At the DFT-r2SCAN level, tetragonal Cs₂SbOCl₅ (space group I4mm) shows a formation enthalpy of -1.57 eV atom⁻¹.
As measured, unstrained TiTe2 (P-3m1) has a band gap of 0 eV (metallic, no gap). According to LDA+SOC, 1T-titanium ditelluride (under +1.5% shear between [11̄00] and [112̄0]) has a calculated energy band gap of 0.00 eV.
At the DFT-PBEsol level, cubic NaLuRuH₆ (space group F4̄3m) shows a volume per atom of 8.9 Å³/atom.
At the PET-MAD-S 1.6 (machine-learned potential) level, trigonal Ga₃N₂As (space group P3m1) (-2% isotropic strain within the (101̄0) plane) shows a frequency of the lowest Γ-point optical mode (negative values denote imaginary frequencies) of 35.99 cm^-1.
At the DFT (LDA) level, tetragonal MnCo₂Ga₃ (space group P4/mmm) shows a density of states N(E) averaged over approximately E_F ± 0.2 eV of 0.470 states/eV per atom, a spin polarisation of the electronic states near the Fermi level of -11.84 % and a maximum spin magnetic moment on a single atom of 2.427 μ_B.
At the DFT-PBEsol level, tetragonal HfMoNi₂Ge₄ (space group P4mm) shows a net spin moment of 0.03 μ_B/atom.
At the BEEF-vdW level, TaVCo6 (space group Cmmm) (remark: doubtful) shows a formation enthalpy of -0.10 eV atom⁻¹.
According to DFT-r2SCAN, tetragonal CdSnSe₂ (space group P4/mmm) has a volume per atom of 25.0 Å³/atom.
According to PET-OMat-S (machine-learned potential), Rh3CuGa2 (space group P-3m1) has a frequency of the lowest Γ-point optical mode (negative values denote imaginary frequencies) of 122.7 cm^-1.
According to PBEsol+U, rhombohedral NiSc₂SiO₆ (space group R3̄) has a maximum spin magnetic moment on a single atom of 1.736 μ_B.
At the rVV10 level, Y2H2ClI3 (space group P3m1) shows an average electron effective mass of 0.97 m0.
At the DFT-r2SCAN level, tetragonal PbMg₄SeTe₄ (space group I4/mmm) shows a calculated E_g^dir of 1.272 eV.
At the DFT-r2SCAN level, tetragonal Nb₄CuGa (space group I422) (remark: without LO-TO splitting) shows a highest Γ-point phonon frequency of 285 cm^-1.
According to DFT-PBEsol, tetragonal cadmium silicon phosphide (space group I4̄2d) ([100] axis strained uniaxially by +0.5%) has a frequency of the lowest Γ-point optical mode (negative values denote imaginary frequencies) of 64.02 cm^-1.
At the PET-OMAD-S (machine-learned potential) level, tetragonal KRbCa₂AsSb (space group P4mm) shows a formation enthalpy of -0.82 eV atom⁻¹.
At the DFT-PBEsol level, tetragonal Nb₂CoAl₈ (space group P4/mmm) (remark: without LO-TO splitting) shows a highest Γ-point phonon frequency of 393 cm^-1.
According to DFT-PBEsol, rhombohedral CoPtH₆ (space group R3̄) has a bulk modulus B_0 of 70 GPa.
According to DFT (LDA), tetragonal YScV₂O₈ (space group I4̄) (-0.75% isotropic strain within the (001) plane) has a volume per atom of 10.5 Å³/atom.
At the r²SCAN+D3(BJ) level, Sr3MgN (space group Pm-3m) shows a volume per atom of 30.4 Å³/atom.
According to SevenNet-0 (machine-learned potential), monoclinic Zn₃SSeTe (space group Cm) has a formation enthalpy of -0.64 eV atom⁻¹.
Measurements on unstrained SiO2 (rutile (stishovite), P42/mnm) find a highest zone-centre phonon of 967 cm⁻¹ (Raman scattering). At the DFT-r2SCAN level, orthorhombic silicon dioxide (space group Ibam) ([100] axis strained uniaxially by -3.6%) (remark: without LO-TO splitting) shows a highest Γ-point phonon frequency of 1236 cm^-1.
At the DFT-HSE06 level, tetragonal Ga₄PN₂Sb (space group P4̄m2) shows a density of states N(E) averaged over approximately E_F ± 0.2 eV of 0.180 states/eV per atom.
At the DFT-PBEsol level, orthorhombic Al₂NP (space group Pmn2₁) (remark: doubtful: the gap is so narrow that the bands may be crossed or inverted) shows a calculated E_g^dir of 0.141 eV.
According to DFT-r2SCAN, tetragonal Ti₄WRu₃ (space group P4/mmm) (cell parameters taken from Ti₄WCo₃) has a mean distance to the closest neighbouring atom of 2.601 Å and a mean bond length between the Ru site and its 14 nearest neighbours of 2.774 Å.